With PBEsol+D3(BJ), we obtain for a (110)-oriented cubic BP surface (t_film = 8.0 Å) a calculated smallest direct gap of 1.081 eV. Experiment gives BP (F-43m) a smallest direct gap of 4.25 eV (film, photo- and electroreflectance).
Calculations on the neutral Vac_{N} defect (site 2 of 4) in ordered Ga₀.₇₅Al₀.₂₅N [P3m1] (32-site supercell) with GGA-PBEsol yield a mean outward shift of the defect site's first shell of neighbours of -0.071 Å and a largest shift of a host atom of 0.079 Å.
With r²SCAN+D4, we obtain for a (110)-oriented rock-salt MgO surface (t_film = 14.9 Å) (remark: doubtful: it includes the strain energy of another functional's geometry) a surface energy of 2.64 J/m2. In experiments on MgO (Fm-3m), the mean surface energy is 1 J/m² (298 K, in vacuum).
Calculations on a (110)-oriented zinc-blende GaAs surface [F-43m] (t_film = 4.1 Å) with HSE06@PBE yield an ionization potential of 5.62 eV. Experimentally, it has an ionisation energy of 5.5 eV (zinc blende, single crystal, (110) face, cleaved in UHV).